## ScCu2 (I4/mmm)
rev-vdW-DF2 results
ΔHf: -0.3 eV/atom

## Cd4As2I3 (Pa-3)
optB88-vdW results
lattice parameter a: 13.173 Å
experimental value: a = 12.993 Å (single crystal, X-ray diffraction)

## magnetoplumbite-type BaM
BLYP results
lattice parameter a: 5.940 Å
c-axis length: 23.578 Å
experimental value: a = 5.89, c = 23.215 Å (magnetoplumbite, powder, 298 K, XRD Rietveld)

## La2ZrS5 (Pnma)
hybrid DFT (HSE06) results
calculated minimum direct band gap: 1.85 eV

## WNa3O4Cl (P4/nmm), at the r²SCAN equilibrium geometry
HISS results
calculated minimum direct band gap: 7.12 eV

## CuMg2 (Fddd)
hybrid DFT (HSE06) results
ΔHf: -0.1 eV/atom
experimental value: formation enthalpy -26.4 kJ/mol (powder, solution calorimetry in liquid tin)

## B1 lanthanum monoselenide
RPBE results
lattice parameter a: 6.159 Å
experimental value: a = 6.044 Å (diffraction)

## perovskite potassium trifluoronickelate
vdW-DF3-opt2 results
remark: in its own antiferromagnetic order
magnetization M: 0.0 Bohr magnetons per atom